Calculated properties

rhombohedral LaSbFe₂O₆ [R32] / PBEsol / N(E) within ~0.2 eV of EF: 0.563 states/eV per atom / spin polarization near EF: -64.18 % / maximum site-projected spin moment: 2.622 μ_B
trigonal GeHg₂SnO₅ [P3m1], under an applied pressure of 3 GPa / r2SCAN+rVV10 / N(E) within ~0.2 eV of EF: 0.158 states/eV per atom
cubic VN (vanadium nitride) [Fm-3m] / PBE / N(E) within ~0.2 eV of EF: 0.859 states/eV per atom / Voigt–Reuss–Hill shear modulus: 158.5 GPa / VRH-averaged elastic modulus E: 407.1 GPa / elastic stiffness coefficient c11: 618.0 GPa / elastic stiffness coefficient c12: 162.3 GPa / elastic stiffness coefficient c44: 123.9 GPa; vs experiment: shear modulus = 159 GPa (isotropic average), Young's modulus = 380 GPa (cubic, 298 K); VN (Fm-3m): C11 = 533 GPa (film, line-focus acoustic microscopy), C12 = 135 GPa (film, line-focus acoustic microscopy); VN (cubic, Fm-3m): C44 = 138 GPa (epitaxial single-crystal film on MgO(001), 1.2 um thick, SAW velocity directional variation)
trigonal YMoSe₃ [P3m1], (0001)-plane biaxial strain: +3.6%, cell clamped out of plane / LDA / N(E) within ~0.2 eV of EF: 0.700 states/eV per atom / spin polarization near EF: -16.57 % / maximum site-projected spin moment: 1.498 μ_B
Pt3PdSi4 [Pm] / r²SCAN / N(E) within ~0.2 eV of EF: 0.217 states/eV per atom
monoclinic Ni₄GeSi₃ [Pm], +1% biaxial strain parallel to (001) / PBE / N(E) within ~0.2 eV of EF: 0.269 states/eV per atom / E(ε) − E(0): 2.202 meV per atom / ⟨σ∥⟩ (tension positive): 2.729 GPa
orthorhombic CoAl₇ [Pmmm], +0.5% biaxial strain parallel to (001) / PBE / N(E) within ~0.2 eV of EF: 0.371 states/eV per atom / E(ε) − E(0): 0.423 meV per atom / ⟨σ∥⟩ (tension positive): 0.949 GPa
trigonal AuSb₂GaSe₅ [P3m1] / r2SCAN+rVV10 / N(E) within ~0.2 eV of EF: 0.200 states/eV per atom
tetragonal Sc₂Ru₃Co₃C₂ [P-4m2] / r²SCAN / N(E) within ~0.2 eV of EF: 0.500 states/eV per atom
rhombohedral Hf₂Zr₂TiN₅ [R-3m] / vdW-DF2 / N(E) within ~0.2 eV of EF: 0.423 states/eV per atom
6R-calcium disilicide [R-3m] / PBEsol / N(E) within ~0.2 eV of EF: 0.176 states/eV per atom / Voigt–Reuss–Hill shear modulus: 39.53 GPa / VRH-averaged elastic modulus E: 98.80 GPa / elastic stiffness coefficient c11: 133.2 GPa / elastic stiffness coefficient c12: 55.90 GPa / elastic stiffness coefficient c13: 34.75 GPa
tetragonal CrFeNi₂ [P4mm] / r²SCAN / N(E) within ~0.2 eV of EF: 0.790 states/eV per atom / average electron speed at the Fermi level: 3.191 10⁵ m/s / spin polarization near EF: -9.07 % / maximum site-projected spin moment: 2.751 μ_B
orthorhombic Hf₄ZrC₂N₃ [Imm2], +0.5% biaxial strain parallel to (001) / PBE+SOC / N(E) within ~0.2 eV of EF: 0.268 states/eV per atom
LiBTe2 [R3m] / r²SCAN / N(E) within ~0.2 eV of EF: 0.220 states/eV per atom / average electron speed at the Fermi level: 3.105 10⁵ m/s
Ti [P6/mmm] / PBEsol / N(E) within ~0.2 eV of EF: 0.935 states/eV per atom / average electron speed at the Fermi level: 2.155 10⁵ m/s
TaNbN2 [C2/m], +1.5% biaxial strain in the (001) plane / LDA / N(E) within ~0.2 eV of EF: 0.194 states/eV per atom
orthorhombic SbNbS₄ [Cmmm] / LDA / N(E) within ~0.2 eV of EF: 0.311 states/eV per atom
TiS2 [P-3m1], +2% biaxial strain in the (0001) plane / PBE+D3(BJ) (remark: doubtful) / N(E) within ~0.2 eV of EF: 0.150 states/eV per atom
Ta2Nb3C5 [R-3m], +1% biaxial strain in the (0001) plane, other dimensions held / PBE / N(E) within ~0.2 eV of EF: 0.382 states/eV per atom / E(ε) − E(0): 4.739 meV per atom / ⟨σ∥⟩ (tension positive): 7.011 GPa
rhombohedral CuScSbCl [R3m] / LDA (remark: doubtful) / N(E) within ~0.2 eV of EF: 0.381 states/eV per atom
tetragonal HfNi₆Al [P4/mmm] / r²SCAN (remark: doubtful) / N(E) within ~0.2 eV of EF: 0.617 states/eV per atom
tetragonal CaPd₂Ge₂ [I4/mmm] / r²SCAN / N(E) within ~0.2 eV of EF: 0.500 states/eV per atom
NbWS₄, 2D slab, uniaxial ΔL/L0 = -1% along the in-plane direction orthogonal to a shortest lattice vector / LDA / N(E) within ~0.2 eV of EF: 0.470 states/eV per atom
orthorhombic PbGe₉ [Imm2] / r²SCAN (remark: doubtful) / N(E) within ~0.2 eV of EF: 0.035 states/eV per atom
MnP-type rhodium germanide, applied [001]–[010] shear of +3.6% / PBEsol / N(E) within ~0.2 eV of EF: 0.479 states/eV per atom
tetragonal Fe₂CoNi [P4/mmm], +1% biaxial strain parallel to (001) / PW91 / N(E) within ~0.2 eV of EF: 1.035 states/eV per atom / average electron speed at the Fermi level: 2.909 10⁵ m/s / spin polarization near EF: -70.88 % / maximum site-projected spin moment: 2.679 μ_B
Pd3Ir2NiSi3 [Pm] / vdW-DF-C09 / N(E) within ~0.2 eV of EF: 0.506 states/eV per atom
rhombohedral Pb₅C₄Ge [R3m] / PBEsol / N(E) within ~0.2 eV of EF: 0.189 states/eV per atom
tetragonal Sn₂GeC [P-4m2], +2% biaxial strain parallel to (001) / rSCAN (remark: doubtful) / N(E) within ~0.2 eV of EF: 0.083 states/eV per atom
orthorhombic TaNbW₂Mo₂ [Amm2], +2% strain applied along the [010] axis / PBE / N(E) within ~0.2 eV of EF: 0.497 states/eV per atom
PtCo2Si3 [P4/mmm] / r²SCAN / N(E) within ~0.2 eV of EF: 0.335 states/eV per atom / spin polarization near EF: -31.93 % / maximum site-projected spin moment: 0.788 μ_B
hexagonal Mn₃Ge [P6₃/mmc] / PBEsol (remark: doubtful) / N(E) within ~0.2 eV of EF: 1.047 states/eV per atom / spin polarization near EF: 35.58 %